| compound | space group | theory | remark | net magnetic moment [μB per atom] | lab value |
|---|---|---|---|---|---|
| ordered HgGe0.5Si0.5Sb2 | I-4 | r2SCAN+rVV10 | - | 0.0 | - |
| Sc4GeS2 | Pnma | r2SCAN meta-GGA | - | 0.0 | - |
| HgGeN2 | Pna21 | r2SCAN meta-GGA | - | 0.0 | - |
| LaRuSi3 | I4mm | r2SCAN meta-GGA | - | 0.0 | - |
| Pt7Cu5 | Pmm2 | r2SCAN+rVV10 | - | 0.0 | - |
| CrNi9Al2 | P4/mmm | r2SCAN meta-GGA | - | 0.0 | - |
| ZnBe3O4 | I-42m | r2SCAN meta-GGA | - | 0.0 | - |
| LaTiO2N | I2_12_12_1 | HSE06+D3 | - | 0.0 | - |
| Ba8SrB6N12 | Pm-3m | r2SCAN meta-GGA | - | 0.0 | - |
| Pd5Al6 | P-3m1 | r2SCAN meta-GGA | - | 0.0 | - |
| Nd3SbO3 | C2/m | r2SCAN+rVV10 | 4f moments left out | 0.0 | - |
| La2CoSb4 | P-4m2 | r2SCAN meta-GGA | - | 0.0 | - |
| Ti6Ga2C | P4/mmm | r2SCAN meta-GGA | - | 0.0 | - |
| NbCo2B | Pnma | r2SCAN meta-GGA | the magnetic order is undecided | 0.0 | - |
| BaCaZn | P4/nmm | r2SCAN+rVV10 | the magnetic order is undecided | 0.0 | - |
| La2NiGaSn5 | Amm2 | r2SCAN meta-GGA | - | 0.0 | - |
| ScTe4 | P4/mcc | r2SCAN+rVV10 | - | 0.0 | - |
| V5Te8 | C2/m | r2SCAN meta-GGA | - | 0.7 | - |
| RbY3Te4 | P6_3/mmc | r2SCAN+rVV10 | - | 0.0 | - |
| MgNi3B4O10 | P1 | r2SCAN+U | - | 0.0 | - |
| ordered SiTe0.5S0.5 | Pmc2_1 | r2SCAN meta-GGA | - | 0.0 | - |
| Pr10Sb3Te3 | P-62m | r2SCAN+rVV10 | 4f moments left out | 0.0 | - |
| Cu3Au-type CrPt3 | - | r2SCAN+rVV10 | the magnetic order is undecided | 0.7 | net moment = 0.63 μB/atom (from the magnetisation, on an annealed alloy) |
| SbTeS | C2/m | r2SCAN+rVV10 | - | 0.0 | - |